Computed values

Compound, Symmetry, System, Functional, Remark, Result, measured
Ni2InBiO6, "R3, No. 146", -, PBEsol, -, density of states within about 0.4 eV of the Fermi level 0.453 states/eV per atom, -
BaBF5, Pmn21, -, sX-LDA, -, computed smallest direct gap 9.718 eV, -
LuCo2Ge2, I4/mmm, -, HSE06, -, density of states within about 0.4 eV of the Fermi level 0.241 states/eV per atom, -
Pt3Sr4P, "Pmm2, No. 25", "Hf dopant on a Sr site (Hf_Sr) (next to 4 P and 3 Pt), 1 in 16", GAM, -, density of states within about 0.4 eV of the Fermi level 0.424 states/eV per atom, -
Y3Sc2InN6, P4mm, "neutral Y-on-In antisite, 48-atom cell", r²SCAN, -, mean outward shift of the defect site's first shell of neighbours 0.018 Å; largest shift of a host atom 0.046 Å, -
ScRhCu4, F-43m, "neutral Sc-on-Rh antisite, 24-atom cell, from the pure elements", r²SCAN, -, defect formation energy 0.2 eV, -
CsTaP2O8, C2/m, "F substituting for O (site 2 of 3), 1 in 24", r²SCAN, -, substitution energy 0.9 eV, -
WP2, C2/m, "(110) surface, 8.7 Å film", r²SCAN, -, computed band gap 0.0 eV, "bulk WP2 (Cmc21): band gap = 0 eV (a metal, no gap)"
Cu2CdGeTe4, I-42m, "Y substituting for Cd, 1 in 4", TASK, "doubtful: the moment doesn't fit the electron count, so bands are partly filled on this k-mesh", computed widest gap near the Fermi level 0.448 eV; computed gap between filled and empty levels 0.000 eV, -
ScHf2Zr4, R-3m, "(0001) surface, 17.9 Å film", r2SCAN+SOC, doubtful: it includes the strain energy of another functional's geometry, surface energy 1.7 J/m², -
AuMn4C2As, "P-6m2, No. 187", "(11-20) facet, 5.9 Å film", HSE12s, -, computed band gap 0.0 eV, -
cristobalite-type GeO2, "P41212, No. 92", "Nb dopant on a Ge site (Nb_Ge), 1 in 8", HSE06, -, computed widest gap near the Fermi level 5.401 eV; computed gap between filled and empty levels 0.000 eV, "undoped GeO2 (amorphous): optical gap = 5.6 eV (absorption edge, fused glass)"